DFT results

MoCo$_{2}$Al$_{3}$ in No. 123 | PBEsol | lowest ω$_{opt}$(Γ) (< 0 if imaginary): 121.5 cm⁻¹
HfScIr$_{2}$ in No. 131 | r2SCAN | volume: 17.1 Å3/atom
Ba$_{2}$TlVO$_{6}$ in No. 148 | r2SCAN (remark: doubtful) | lowest ω$_{opt}$(Γ) (< 0 if imaginary): 37.44 cm⁻¹ | ⟨ε$_{∞}$⟩: 6.346 | zero-frequency electronic refractive index (directional average): 2.519
Cr$_{2}$TiNbN$_{4}$ in No. 8 | r2SCAN | formation energy per atom: -1.18 eV/atom
A15 V$_{3}$Sn | CHGNet 0.3.0 (machine-learned potential) | volume: 15.3 Å3/atom; vs measured: volume 15.23 Å³/atom (diffraction)
SrMn2N3 in Cmcm, -2.25% biaxial strain in the (010) plane | r2SCAN | volume: 13.5 Å3/atom
Ba2Ag4Sn3Bi in P-4m2 | PET-OMAD-S (machine-learned potential) | lowest ω$_{opt}$(Γ) (< 0 if imaginary): 12.58 cm⁻¹
Lu$_{2}$Fe$_{17}$ in No. 166 | HSE06 | total magnetic moment per atom: 2.31 μ_B/atom; vs measured: Lu2Fe17 (P63/mmc): saturation moment per atom 1.83 μB
Sr$_{4}$CuAuAs$_{2}$ in No. 107 | PBEsol | formation energy per atom: -0.70 eV/atom
SrYKSe$_{3}$ in No. 63 | HSE06 (remark: doubtful: the cell's symmetry or starting geometry may have kept it from a lower structure) | calculated direct gap E$_{g}$,dir: 2.804 eV
CuGe4Se3Te2 in I4mm | MACE-MPA-0 (machine-learned potential) | volume: 23.8 Å3/atom
La$_{3}$NiN$_{3}$ in No. 123 | vdW-DF-C09 | density of states N(E) averaged over approximately E$_{F}$ ± 0.2 eV: 0.374 states/eV per atom